Nb4C3 (Pm-3m, #221) | DFT (r2SCAN) | crystal density 7.69 g/cc | atomization energy per atom 7.44 eV/atom | N(E_F) 0.605 per eV per atom
orthorhombic lanthanum titanium trioxide | DFT (r2SCAN) | atomic volume 12 Å3/atom; vs experimental value: volume 12.52 Å³/atom (diffraction)
Ba9W7O27 (R-3m) | DFT (r2SCAN) | crystal density 8.22 g/cc | energy above the lowest-energy combination of other phases 44 meV/atom | atomization energy per atom 6.31 eV/atom | N(E_F) 0.05 per eV per atom
Ru2ZnSn (P4/mmm, #123) | r2SCAN+rVV10 (remark: the magnetic order is undecided) | magnetization M 0.1 Bohr magnetons per atom
Ba3BiO5 (C2/m, #12) | r2SCAN+rVV10 | magnetization M 0.0 Bohr magnetons per atom
PoS2 (P-3m1, #164) | rev-vdW-DF2 | magnetization M 0.0 Bohr magnetons per atom
Cu2HgSnTeSe3 (Cm, #8) | r2SCAN+rVV10 | magnetization M 0.0 Bohr magnetons per atom
TbNi2Sb2 (P4/nmm, #129) | DFT (r2SCAN) | crystal density 9.01 g/cc | energy above the lowest-energy combination of other phases 89 meV/atom | N(E_F) 0.39 per eV per atom